Calculated properties

compound, symmetry, system, functional, remark, result, expt.
C6H4BClF3NO2, C2/c, -, SevenNet-0+D3(BJ) (machine-learned potential), -, average volume per atom 11 Å^3/atom, "volume = 12.17 Å³/atom (120 K, diffraction)"
vacancy-ordered double perovskite Cs2SnCl6, "Fm-3m, No. 225", -, DFT-PBEsol, doubtful, harmonic mean of the directional hole effective masses 1.661 mₑ, -
AlB2N3, "C2/m, No. 12", at p = 1.5 GPa, r²SCAN+rVV10, -, lattice parameter along the a axis 13.31 angstrom; length of lattice vector b 2.655 angstrom; c-axis lattice parameter 7.958 angstrom; density 2.530 g/cm^3; mean NN distance 1.485 angstrom; shortest N–neighbor distance in the first coordination shell 1.406 angstrom, -
hexachlorobenzene (C6Cl6), -, -, TPSSh, -, calculated min. direct gap 4.170 eV, -
LaLuTa2N4O2, "Fmm2, No. 42", -, DFT-PBEsol, -, enthalpy of formation -2.0 eV/atom, -
Co3Ni7, Amm2, +2% uniaxial strain along [100], DFT (r2SCAN), -, density of states within about 0.2 eV of the Fermi energy 0.924 states/eV per atom; spin polarization P close to the Fermi level -68.78 %; max. atomic spin moment ms 1.957 Bohr magnetons, -
Mn3Fe3Co2Ni2, "P4mm, No. 99", -, MEAM (force field), -, bulk modulus 174 GPa, -
Pd6Au5In, "P2/m, No. 10", using the Pd6Au5Ag cell parameters, hybrid DFT (HSE06), -, density of states within about 0.4 eV of the Fermi energy 0.335 states/eV per atom, -
LaAgPb2Al, "I-4m2, No. 119", -, DFT-PBEsol, -, enthalpy of formation -0.2 eV/atom, -
Cd6STe5, "C2/m, No. 12", -, BEEF-vdW, -, density of states within about 0.4 eV of the Fermi energy 0.364 states/eV per atom, -
ordered NiGe1.5Si0.5, "Aem2, No. 39", at p = 3 GPa, DFT-PBEsol, -, average volume per atom 14 Å^3/atom, -
OsCoSn4, I422, -, WC, -, density of states within about 0.2 eV of the Fermi energy 0.558 states/eV per atom, -
PbCd4Se5, Imm2, -3% uniaxial strain along [001], DFT (r2SCAN), -, conduction-band effective mass 0.57 mₑ, -
LiGaSe2, Ibam, -, PET-OMat-S+D3(BJ) (machine-learned potential), -, average volume per atom 21 Å^3/atom, LiGaSe2 (Pna21): volume = 22.98 Å³/atom (diffraction)
Ca2PbO4, "I4/mmm, No. 139", -, hybrid DFT (HSE06), -, average volume per atom 15 Å^3/atom, Ca2PbO4 (Pbam): volume = 13.73 Å³/atom (diffraction)
AgIn6Bi, "P4/mmm, No. 123", -, MACE-MPA-0 (machine-learned potential), doubtful: it relaxed to a cell whose proportions differ from the given one's by over 8%, Hill-averaged shear modulus GH 3.86 GPa; Young's modulus (Voigt–Reuss–Hill average) 11.19 GPa; stiffness matrix element C11 36.99 GPa; stiffness matrix element C12 34.46 GPa; stiffness matrix element C13 34.24 GPa; stiffness matrix element C33 42.88 GPa, -
Hf3NbC2N2, "R3m, No. 160", -, AM05, doubtful: it includes the strain energy of another functional's geometry, enthalpy of formation -1.4 eV/atom, -
Hf5Ni3, "P4/mmm, No. 123", -, DFT (r2SCAN), -, enthalpy of formation -0.3 eV/atom, -
Pb2SnCdTe4, R-3m, -, SevenNet-0 (machine-learned potential), -, Hill-averaged shear modulus GH 16.25 GPa; Young's modulus (Voigt–Reuss–Hill average) 42.98 GPa; stiffness matrix element C11 59.56 GPa; stiffness matrix element C12 30.81 GPa; stiffness matrix element C13 31.38 GPa; stiffness matrix element C33 56.78 GPa, -
MgSiAsP, "P1, No. 1", "P1 ordering, 58% unlike pairs", SevenNet-0 (machine-learned potential), -, Hill-averaged shear modulus GH 21.95 GPa; Young's modulus (Voigt–Reuss–Hill average) 59.17 GPa; highest phonon frequency at q = 0 for the cell used in the calculation 428.1 cm⁻¹; energy relative to the I212121 ordering 1.632 meV atom⁻¹; isotropic Poisson ratio (VRH) 0.348; longitudinal wave speed cL in a polycrystal 5.693 km s⁻¹, -
MgLa2SiS6, "R-3, No. 148", -, DFT (r2SCAN), -, density 4.169 g/cm^3; mean NN distance 2.437 angstrom; lattice parameter along the a axis 6.827 angstrom; c-axis lattice parameter 15.47 angstrom; average S-site bond length (2 nearest neighbors) 2.424 angstrom, -
Ni9AlSn2, "P4/mmm, No. 123", -, PBEsol+DMFT, -, calculated bandgap energy 0.0 eV, -
3C-SiC, -, under biaxial strain of -1% in the (111) plane, PET-OMAD-S (machine-learned potential), -, average volume per atom 10 Å^3/atom, unstrained SiC (F-43m): volume = 10.35 Å³/atom (diffraction)
PtSbSe, "P213, No. 198", -, DFT (r2SCAN), -, density of states within about 0.4 eV of the Fermi energy 0.409 states/eV per atom; Hill-averaged shear modulus GH 41.15 GPa; Young's modulus (Voigt–Reuss–Hill average) 109.6 GPa; stiffness matrix element C11 173.6 GPa; stiffness matrix element C12 75.38 GPa; stiffness matrix element C44 36.55 GPa, -